C20H16 (P-1): theory against experiment

Volume. Calculations give 9.186 Å³/atom with HSE06+D3 and 8.87 Å³/atom with r2SCAN+rVV10. Experiment gives 9.36 Å³/atom (143 K, diffraction).